According to SevenNet-l3i5+D3(BJ) (machine-learned potential), orthorhombic BiNO2F6 (Cmmm) (under 6 GPa) has a volume of 12.4 A^3/atom.

At the DFT (PBEsol) level, orthorhombic ordered Ba0.5Ca0.5BiO2I (Amm2) (under biaxial strain of +3% in the (001) plane) shows a volume of 23.4 A^3/atom.

According to rVV10, trigonal TiSnS2Se2 (P3m1) (under 2 GPa) has a volume of 22.3 A^3/atom.

At the hybrid DFT (HSE06) level, rhombohedral BiGaMg2O6 (R3) (under biaxial strain of -3% in the (10-10) plane) shows a volume of 10.5 A^3/atom.

At the hybrid DFT (HSE06) level, rhombohedral FeV3Nb2 (R-3m) (under biaxial strain of -3% in the (0001) plane) shows a volume of 13.8 A^3/atom.

According to DFT (r2SCAN), monoclinic La3K3S3Te2Se (Cm) has a volume of 32.9 A^3/atom.

At the PET-OMAD-S (machine-learned potential) level, wurtzite AlSb (P63mc) shows a volume of 29.1 A^3/atom. Experimentally, AlSb (F-43m) has a volume of 28.86 Å³/atom (diffraction).

At the DFT (PBEsol) level, orthorhombic CuSi2P3 (Imm2) (under biaxial strain of -3% in the (100) plane) shows a volume of 17.1 A^3/atom.

At the PET-OMat-S (machine-learned potential) level, GeSi2 (I41/amd) (+0.8% biaxial strain in the (001) plane) shows a volume of 21.6 A^3/atom.

At the DFT (PBEsol) level, tetragonal RhPtHf4 (P4/mmm) shows a volume of 18.5 A^3/atom.

According to TM, Cu4SiP (R-3m) (remark: doubtful: the cell isn't fully relaxed) has a volume of 13.3 A^3/atom.

According to DFT (r2SCAN), orthorhombic Au5Ti (Cmmm) has a volume of 17.3 A^3/atom.

According to r2SCAN+D3(BJ), rhombohedral Sb2Se2Te (R3m) (under uniaxial strain of +1% in the [0001] direction) has a volume of 29.0 A^3/atom. In experiments on unstrained Sb2Se2Te (R3m), the volume is 28.79 Å³/atom (diffraction).

At the MACE-MPA-0 (machine-learned potential) level, Ge2Si (Fm-3m) shows a volume of 19.5 A^3/atom.

According to hybrid DFT (HSE06), cubic Sn6SiO8 (F-43m) has a volume of 18.6 A^3/atom. In experiments on Sn6SiO8 (P63mc), the volume is 18.77 Å³/atom (diffraction).

At the rev-vdW-DF2 level, monoclinic AlNH2 (Cm) shows a volume of 10.0 A^3/atom.

At the hybrid DFT (HSE06) level, orthorhombic TaAgTlKSe4 (I222) shows a volume of 28.4 A^3/atom.

According to HSE06+D3(BJ), Nb2SnSe6 (P-3m1) has a volume of 21.5 A^3/atom.

At the DFT (LDA) level, orthorhombic ordered AlP0.8Sb0.2 (Imm2) shows a volume of 21.4 A^3/atom.

At the r2SCAN+D4 level, Ga2Al4P3Sb3 (P-4m2) shows a volume of 24.3 A^3/atom.

At the DFT (PBEsol) level, monoclinic BiAu2In (Pm) (under 8 GPa) shows a volume of 20.7 A^3/atom.

According to DFT (PBEsol), orthorhombic IrRuLa4 (Cmmm) has a volume of 31.6 A^3/atom.

At the DFT (PBEsol) level, tetragonal Li3PTe4 (I-42m) (remark: doubtful: it relaxed to a cell whose proportions differ from the given one's by over 8%) shows a volume of 28.4 A^3/atom.

At the TPSS level, cubic SnPtTa6 (Pm-3) shows a volume of 17.9 A^3/atom.

At the PET-MAD-S 1.6 (machine-learned potential) level, hexagonal AlHf2 (P63/mmc) shows a volume of 19.7 A^3/atom.

According to TM, hexagonal YPdAl (P-62m) has a volume of 19.5 A^3/atom.

According to DFT (PBEsol), orthorhombic CuRhTi4 (Cmmm) has a volume of 14.9 A^3/atom.

At the hybrid DFT (HSE06) level, SiGe (P3m1) shows a volume of 21.4 A^3/atom.

According to DFT (r2SCAN), anti-K2NiF4-type Bi2Ca4O has a volume of 26.4 A^3/atom.

At the DFT (r2SCAN) level, rhombohedral Pb3GeSi6 (R3m) shows a volume of 25.9 A^3/atom.

According to DFT (PBEsol), orthorhombic Zn2InMg (Cmmm) has a volume of 18.6 A^3/atom.

At the DFT (PBEsol) level, rhombohedral AlZr6N (R-3) shows a volume of 19.3 A^3/atom.